KMo₄S₈ (potassium molybdenum sulfide) (P-1) was studied in r²SCAN, where its net magnetic moment equals 0.00 μB/atom. Na₂CuSb (sodium copper antimonide) (Cmcm) was studied in r2SCAN+rVV10, where its volume equals 23.9 Å³/atom. Rh₆Pd₂Zn₆Te (rhodium palladium zinc telluride) (P-4m2) was studied in r²SCAN, where its net magnetic moment equals 0.00 μB/atom. Ni₃GaN (nickel gallium nitride) (Pm-3m) was studied in HSE, where its theoretical band gap equals 0.00 eV. Within HSE06, as a correction to r2SCAN, the (0001) CaCdIn(OH)S₃ surface (R-3m) is found to have an ionisation energy by HSE06 of 7.52 eV and an electron affinity by HSE06 of 5.23 eV. Within r²SCAN, the (1 1 0) Ba₈Hf₃Sb₄O₂₄ surface (Pm-3m) (remark: may be polar) is found to have a surface energy of 1.27 J/m2. Within HSE, ZnInS2Cl (I-4) is found to have a formation energy of -0.93 eV/atom. Within r²SCAN, Y₇InN₇ (yttrium indium nitride) (P4/mmm) is found to have a volume of 15.5 Å³/atom. Within r2SCAN+rVV10, Ra₂P₂S₆ (P-1) (spin-unpolarized) is found to have a volume of 26.0 Å³/atom. Within r²SCAN, CuCoO₂ (copper cobalt oxide) (C2/m) is found to have a density of 6.56 g/cm³, an energy above competing phases of 202 meV/atom and a cohesive energy of 4.48 eV/atom. Within r2SCAN, against HSE06's band edges, interstitial Cu in Si₃(BO₃)₄ (I-43d) is found to have a defect's donor level, below the conduction-band bottom of 2.38 eV, a defect's acceptor level, above the valence-band top of 6.13 eV and a defect's deepest level, from the nearer band edge of 2.38 eV. Within r²SCAN, intermetallic CaScPd₆ (P4/mmm) is found to have a bulk modulus of 127 GPa. Within r²SCAN, Er₄WN₄ (erbium tungsten nitride) (P4/nmm) is found to have a highest zone-centre line's slope with pressure of 3.68 cm⁻¹ per GPa, a highest zone-centre line's Grüneisen parameter of 1.28, a highest Raman-active line's slope with pressure of 3.99 cm⁻¹ per GPa, a least Grüneisen parameter of a zone-centre line above 50 cm⁻¹ of 0.51, a bulk modulus under hydrostatic pressure of 194 GPa and a highest vibration at Γ, without the longitudinal shift of 558 cm⁻¹. Li₄Sc₃Zr₇Ir₈Cu₃Sn₆Sb₄ (Cm) was studied in HSE, where its bulk modulus in HSE06 equals 141 GPa, its shear modulus in HSE06 equals 72 GPa and its Young's modulus in HSE06 equals 185 GPa. Within r²SCAN, the (10-10) intermetallic Sr₃Pt₂ surface (R-3) is found to have a work function of 2.72 eV. ordered Ge₀.₁₂₅Si₀.₈₇₅C (R3m) was studied in DD-r2SCANH with spin-orbit coupling, where its excess of the least direct gap over the band gap by DD-r2SCANH equals 1.64 eV. intermetallic CoRuAl₂ (Fm-3m) was studied in r²SCAN, where its volume equals 12.4 Å³/atom. OsRh₃₁Ge₁₆ (osmium rhodium germanide) (Pm) was studied in r²SCAN, where its density equals 11.30 g/cm³, its energy above competing phases equals 25 meV/atom, its cohesive energy equals 5.41 eV/atom and its states at Fermi level equals 0.73 per eV per atom. intermetallic PtCu₂ (P2/m) was studied in r²SCAN, where its volume equals 12.9 Å³/atom. Within r²SCAN, Ba₄Y₃F₁₇ (barium yttrium fluoride) (R-3) is found to have a volume of 14.9 Å³/atom. A (0 1 0)-oriented surface of Ga₂MoO₆ (gallium molybdenum oxide) (Pbcn) was studied in r²SCAN, where its semilocal ionisation energy equals 6.55 eV and its semilocal electron affinity equals 4.42 eV. Within r²SCAN, a (0 1 1)-oriented surface of Co₃NiAlSi₃ (cobalt nickel aluminum silicide) (Pm) (remark: on the AlSi side of (011), C next to Co, H to Al and Co) is found to have an energy of CH4's fragments side by side in r2SCAN of 0.69 eV. MoP (molybdenum phosphide) (P-6m2) (face: (0 0 1), rich: P) was studied in r²SCAN, where its surface energy of the lowest termination of (001) at the P-rich limit equals 1.56 J/m² and its work function of the lowest termination of (001) at the P-rich limit equals 5.68 eV. Within r²SCAN, the (110) surface of Zr3Au4Sn4 (P-43m) is found to have a work function of 4.04 eV. Within r²SCAN, a (0 1 1)-oriented surface of CdAl₃PbAs₅ (cadmium aluminum lead arsenide) (P1) (remark: may be polar) is found to have a surface energy of 0.71 J/m2. Within r²SCAN, the (3 1 2) intermetallic TaW₇ surface (P4/mmm) is found to have a surface energy of 3.71 J/m2. Within r2SCAN+rVV10, a (1 1 0)-oriented surface of Hg₂Ta₂O₇ (mercury tantalum oxide) (Fd-3m) (remark: may be polar) is found to have a surface energy of 1.50 J/m2. intermetallic Ni₂Sn (P6₃/mmc) was studied in r²SCAN, where its volume equals 13.6 Å³/atom. Within r²SCAN, a (0 1 1)-oriented surface of HfTi₂Si₆ (hafnium titanium silicide) (Cmcm) is found to have a surface energy of 1.56 J/m2. Within r²SCAN, orthorhombic LaTaO₄ is found to have a volume of 13.7 Å³/atom. When LaTaO4 (Cmc21) is measured, the volume is 13.63 Å³/atom (diffraction). Within r2SCAN+rVV10, ZnIn2SiP4 (I-4) is found to have a theoretical band gap of 1.64 eV. InAlO₃ (indium aluminum oxide) (Pnma) was studied in r2SCAN+rVV10, where its formation energy equals -2.59 eV/atom.